When InPbSi [P63/mmc] is calculated with DFT (r2SCAN), the volume is 24.6 Å³ per atom.
When Al<sub>3</sub>As<sub>2</sub>N [Imm2, #44] is calculated with PET-OMat-S (machine-learned potential), the volume is 18.2 Å³ per atom.
We ran PET-OMat-S (machine-learned potential) on Ca<sub>2</sub>Cu [Pnma, #62] and found that its volume is 30.1 Å³ per atom.
When ordered Ge<sub>2.5</sub>Si<sub>0.5</sub>N<sub>4</sub> [I-4, #82] is calculated with DFT (PBEsol), the volume is 11.1 Å³ per atom.
When the K-Mg-Ga compound KMg2Ga [No. 216] is calculated with DFT (r2SCAN), the volume is 25.9 Å³ per atom.
When PtSn4 [Ccce] is calculated with PET-MAD-S 1.6 (machine-learned potential), the volume is 24.0 Å³ per atom. In experiments on PtSn4 (Ccce), the volume is 23.39 Å³/atom (diffraction).
We ran DFT (PBE) on Nb<sub>2</sub>O<sub>5</sub> (niobium pentoxide) [Pmmn, #59] and found that its volume is 14.5 Å³ per atom. As measured, Nb2O5 (C2/c) has a volume of 11.91 Å³/atom (diffraction).
We ran DFT (PBEsol) on As<sub>2</sub>In<sub>8</sub>P<sub>3</sub>Sb<sub>3</sub> [Pm, #6] (-1.5% biaxial strain in the (100) plane) and found that its volume is 28.8 Å³ per atom.